Calculated properties

ordered Si₀.₆₂₅Ge₀.₃₇₅ (space group P4̄3m), -1% (110) biaxial strain by B3LYP => calculated band gap 1.58 eV
hexagonal Laves phase Fe₂Ti, +1% (112̄0) biaxial strain by PBEsol => V/N 11.9 Å³ per atom; vs lab value: unstrained Fe2Ti (P63/mmc): volume = 13.00 Å³/atom (diffraction)
Cr₂WB₃ (space group C2/m) by PBE (remark: doubtful: it includes the strain energy of another functional's geometry) => relative energy vs. Amm2 ordering 9.368 meV per atom
ordered Ba₀.₅Sr₀.₅Hf₀.₅Zr₀.₅O₃ (space group P4₂/mmc) by PBEsol => relative energy vs. F4̄3m ordering 0.220 meV per atom
AlScLa₂O₆ (space group I4/m), -0.8% (001) biaxial strain by r²SCAN => V/N 11.9 Å³ per atom
ZnBi₃N (space group Pm3̄m) by PET-OMat-S (machine-learned potential) => formation energy per atom 0.58 eV per atom
orthorhombic tridymite (silicon dioxide) (space group C222₁), +0.5% [100] uniaxial strain by PBEsol (remark: doubtful) => hole conductivity effective mass (directional harmonic mean) 2.322 m_e
lutetium disilicide (LuSi₂) (space group P6/mmm), +1.5% (0001) biaxial strain by PBE => a-axis lattice constant 4.158 Å, lattice constant c 3.742 Å, crystal density 6.851 g/cc, average nearest-neighbour interatomic distance 2.615 Å, min. Lu–1NN distance 3.043 Å, distance from Lu to its farthest first-shell neighbor 3.043 Å; vs lab value: unstrained LuSi2 (P6/mmm): a = 3.75, c = 4.05 Å (diffraction); unstrained LuSi2 (phase not stated): density = 7.81 g/cm³ (X-ray density)
cubic VSrO₃, P = 12 GPa by r²SCAN (remark: doubtful) => V/N 10.8 Å³ per atom; vs lab value: VSrO3 (Pm-3m) at ambient pressure: volume = 11.35 Å³/atom (diffraction)
GeBi₂Te₄, nanosheet by LDA (VWN) => calculated band gap 0.39 eV
In₆Se₇ (space group P2₁/m), +1.6% strain along [010], no Poisson relaxation by r²SCAN => energy difference ΔE with respect to the unstrained lattice 1.544 meV per atom, axial stress under uniaxial loading (tensile positive) 1.214 GPa
Ga2AlSbN2As2 (space group P3m1) by PBE => electronic density of states near the Fermi level (within about 0.2 eV) 0.200 states/eV per atom
PtCoMn₂ (space group P4/mmm) by PBEsol (remark: without LO-TO splitting) => ω_max(Γ) 302 1/cm
MgZnO2 (space group R-3m), -1.5% biaxial strain in the (0001) plane by PBE+D3(BJ) => V/N 9.4 Å³ per atom
tin(IV) selenide (SnSe₂), nanosheet, uniaxial strain ε_yy = +2.4%, y in-plane and ⊥ shortest lattice vector by PET-OMat-S (machine-learned potential) => energy difference ΔE with respect to the unstrained lattice 3.898 meV per atom, σ_2D (uniaxial, tensile positive) 1.178 N/m
fcc Fe (space group Fm-3m) by SevenNet-0 (machine-learned potential) (remark: not the ground state) => K_0 36 GPa; vs lab value: bulk modulus = 127 GPa (fcc, zero-pressure value from linear pressure fit, synchrotron X-ray diffraction)